Calculated properties

Ta2O5 in Cmmm, no. 65 by r²SCAN → theoretical direct gap Eg,dir 3.280 eV [experimental value: Ta2O5 (Amm2): band gap 4.0 eV (powder, diffuse reflectance)]
ZnFe5O8 in F-43m, no. 216, +0.5% [111] uniaxial strain by GGA-PBEsol (remark: not the ground state) → a-axis length 8.074 Å, crystallographic density Dx 5.964 g/cm3, avg. NN distance rNN 1.914 Å, minimum first-shell distance around O 1.902 Å, largest O–ligand distance in the first coordination shell 1.941 Å, average transverse strain -0.209 %
cubic BaF2, -0.8% [111] uniaxial strain by PET-OMat-S (machine-learned potential) → V/N 20.6 Å3/atom [experimental value: unstrained BaF2 (Fm-3m): volume 19.86 Å³/atom (diffraction)]
Ga3Al3AsP5 in P1 by PBE+D3(BJ) (remark: doubtful: it includes the strain energy of another functional's geometry) → E_form -0.47 eV atom⁻¹
CoFe2Mn in Pmmm, no. 47 by GGA-PBE → average electron speed at the Fermi level 2.629 10⁵ m/s, spin polarization near the Fermi level 54.18 %, highest spin magnetic moment among all atomic sites 2.491 μ_B
GaAlN2 in P3m1, +2% biaxial strain in the (0001) plane by HSE06@PBE → theoretical direct gap Eg,dir 3.908 eV
LaRbS2 in R-3m, no. 166, under biaxial strain of +1% in the (0001) plane by PET-OMat-S (machine-learned potential) → strain energy 1.556 meV/atom, mean biaxial stress (tension positive) 0.796 GPa
gamma-brass Zn8Ag5, +3% [111] uniaxial strain by GGA-PBEsol (remark: doubtful) → DOS near EF (about ±0.4 eV) 0.190 states/eV per atom, strain energy 3.268 meV/atom